{"formula": "Ba₃Sr₂Ti₅O₁₅", "sg": "C2/m", "case": "based on the r2SCAN crystal structure", "xc": "HLE17", "theoretical VBM–CBM gap [eV]": 1.97, "measured": "Ba0.6Sr0.4TiO3 (alloy, Pm-3m): optical gap 3.1 eV (ceramic, UV-vis absorption)"}
{"formula": "lacunar spinel GaNb₄S₈", "xc": "r²SCAN", "a-axis lattice constant [Å]": 10.030, "measured": "a = 9.987 Å (50 K, diffraction)"}
{"formula": "orthorhombic CuGeO3", "sg": "Pmma", "xc": "HSE06+D3", "static relative permittivity": 6.6}
{"formula": "Si2ON2", "sg": "Cmc21", "xc": "PBE", "elastic stiffness coefficient c33 [GPa]": 313, "elastic stiffness coefficient c44 [GPa]": 132, "elastic stiffness coefficient c66 [GPa]": 73.3}
{"formula": "orthorhombic perovskite SmScO₃", "xc": "BEEF-vdW", "a-axis lattice constant [Å]": 5.822, "unit-cell parameter b [Å]": 8.053, "length of lattice vector c [Å]": 5.564, "measured": "a = 5.762, b = 7.967, c = 5.534 Å (diffraction, on the paper's own axes)"}
{"formula": "Cr2GaC", "sg": "P63/mmc", "xc": "HSE06+D3", "remark": "in its own antiferromagnetic order", "magnetic moment per atom [μB per atom]": 0.00}
{"formula": "GdCd₄O(BO₃)₃", "sg": "Cm", "case": "based on the r2SCAN crystal structure", "xc": "r2SCANh", "theoretical minimum vertical gap between the valence and conduction bands [eV]": 3.57}
{"formula": "B19 MoPt", "xc": "r2SCAN+D4", "a-axis lattice constant [Å]": 4.467, "unit-cell parameter b [Å]": 2.723, "length of lattice vector c [Å]": 4.939, "measured": "a = 4.475, b = 2.729, c = 4.914 Å (on the paper's own axes)"}
{"formula": "BaCuSeF", "sg": "P4/nmm", "case": "based on the r2SCAN crystal structure", "xc": "CAM-B3LYP", "theoretical VBM–CBM gap [eV]": 5.33, "measured": "band gap 3.0 eV (P4/nmm, 298 K, bulk, undoped)"}
{"formula": "fluorite CaF₂", "xc": "revPBE", "theoretical VBM–CBM gap [eV]": 7.19, "measured": "band gap 12.0 eV (approximate value)"}
{"formula": "Cd₄As₂Br₃", "sg": "Pa3̄", "xc": "BLYP", "ΔEf [eV per atom]": -0.57}
{"formula": "alpha-Sm", "sg": "R3̄m", "xc": "PBE", "longitudinal elastic wave velocity [km s⁻¹]": 3.02, "vT [km s⁻¹]": 1.76, "Debye temperature [K]": 179, "measured": "longitudinal speed of sound 2.875 km/s (293 K), transverse speed of sound 1.64 km/s, Debye temperature 169 K (compiled low-temperature limit)"}